| Formula | Symmetry | Case | measured | Method | Remark | Static dielectric constant κ |
|---|---|---|---|---|---|---|
| barium strontium gold antimonide BaSrAuSb | No. 216 | - | - | DFT-PBEsol | doubtful | 34.6 |
| copper aluminum sulfide CuAlS2 | No. 166 | - | CuAlS2 (I-42d): static permittivity = 7 | DFT-PBEsol | - | 10.0 |
| Rb2HfBr4I2 | C2/m | -2.4% uniaxial strain along [010] | - | DFT-PBEsol | - | 7.9 |
| barium calcium tungsten oxide Ba2CaWO6 | No. 12 | -2% uniaxial strain along [001] | - | DFT-r2SCAN | - | 26.6 |
| lithium hafnium oxide Li2HfO3 | No. 12 | - | - | DFT-PBEsol | - | 23.2 |
| RbKP2F8 | C2 | - | - | DFT-r2SCAN | - | 6.3 |
| LiSr2CuO4 | P4/mmm | - | - | r2SCAN+D4 | doubtful | 13.7 |
| Cs2MgC2O6 | No. 166 | - | - | DFT-PBEsol | doubtful: it relaxed to a cell whose proportions differ from the given one's by over 8% | 6.4 |
| Mg5S3SeTe | Imm2 | at 0.5 GPa | - | DFT-PBEsol | - | 7.2 |
| strontium nickel fluoride SrNiF6 | No. 166 | - | - | DFT-r2SCAN | doubtful: two programs disagree under PBEsol | 9.3 |
| magnesium indium aluminum oxide MgInAlO4 | No. 74 | - | - | DFT-PBEsol | - | 9.8 |
| BaCdOPo | No. 186 | - | - | DFT-PBEsol | doubtful | 14.4 |
| BeMg4SSe4 | No. 160 | - | - | DFT-r2SCAN | - | 7.4 |
| K2NiF4-type Sr2TiO4 | - | +2.4% shear strain between [110] and [001] | unstrained Sr2TiO4 (I4/mmm): static permittivity = 42 (polycrystal, microwave dielectric measurement) | DFT-PBEsol | - | 63.3 |
| Mg2ZnCdPt2O8 | No. 44 | +1% uniaxial strain along [010], other dimensions held | - | DFT-r2SCAN | - | 10.0 |
| silver cadmium aluminum selenide AgCd2AlSe4 | No. 82 | at 2 GPa | - | DFT-PBEsol | doubtful | 10.4 |